First-principles data

At the MACE-MPA-0 (machine-learned potential) level, GeSi₂ (C2/m, #12) (+3.6% uniaxial strain along [100], other dimensions held) shows an energy relative to the unstrained cell of 12.49 meV/atom and a uniaxial stress, positive in tension of 5.027 GPa.
At the r2SCAN level, Ni₂GaSb (Pmn2₁, #31) shows a theoretical band gap of 0.00 eV.
According to PBEsol, EuPd₂Sn₂ (P4/nmm, #129) (+1.5% biaxial strain in the (100) plane) has a largest spin moment on one atom of 6.524 μB, an energy relative to the unstrained cell of 3.086 meV/atom and a mean in-plane stress, positive in tension of 1.485 GPa.
At the PBE level, CoMn2SnO6 (R3) shows a volume of 10.8 Å³/atom.
According to PET-OMat-S (machine-learned potential), FeCoB₂ (P2₁/m, #11) (remark: without LO-TO splitting) has a top optical phonon of 728 cm-1.
According to PBE, Ti4Ir7Co (C2/m) (at 10 GPa) has a density of states within about 0.4 eV of the Fermi level of 1.183 states/eV per atom.
According to PET-OMAD-S (machine-learned potential), CaCd₂Sb₂ (P3̄m1, #164) has a volume of 27.8 Å³/atom. Experimentally, it has a volume of 28.44 Å³/atom (diffraction).
According to rev-vdW-DF2, a sheet of GeSc₂Se₄ (-1.5% biaxial strain in its plane) (remark: doubtful) has an ionization energy of 5.35 eV.
At the LDA level, wurtzite zinc monoselenide shows a hole mass (harmonic mean over directions) of 0.234 m_e. In the lab, ZnSe (zincblende, F-43m) shows a hole mass of 0.6 m_e.
According to PBE, InAlO3 (Pm-3m) (remark: without LO-TO splitting) has a top optical phonon of 759 cm-1.
At the PBE level, rock-salt cerium(III) nitride shows an energy of formation of -1.47 eV/atom. In the lab, CeN (Fm-3m) shows a formation enthalpy of -340.2 kJ/mol, or -1.763 eV/atom (oxide-melt drop solution calorimetry).
At the PET-OMAD-S (machine-learned potential) level, Pd₂GeSi (Pmn2₁, #31) (+3% uniaxial strain along [010]) shows a volume of 15.2 Å³/atom.
At the PBE+D3 level, Se (elemental selenium) (P3₁21, #152) (-2.4% biaxial strain in the (0001) plane) shows a volume of 24.5 Å³/atom. As measured, unstrained Se (P3121) has a volume of 27.26 Å³/atom (diffraction).
According to PBEsol, CaFeSi₂O₆ (C2/c, #15) (no spin) has a lattice constant a of 9.674 Å, a lattice constant b of 8.717 Å, a lattice constant c of 5.195 Å, a density of 3.928 g/cm³ and a mean distance to the nearest neighbour of 1.726 Å. In the lab, CaFeSi2O6 (C2/c) shows a = 9.843, b = 9.007, c = 5.24 Å (1.4 K, powder neutron diffraction, on the paper's own axes). In the lab, CaFeSi2O6 (hedenbergite, C2/c) shows a density of 3.65 g/cm³ (calculated from X-ray cell).
According to r2SCAN, caesium silver bismuth chloride double perovskite has a mean electron mass of 0.38 m_e.
At the PET-OMat-S (machine-learned potential) level, ErReNi₄ (F4̄3m, #216) shows a lowest optical phonon at the zone centre (negative if imaginary) of 66.51 cm⁻¹.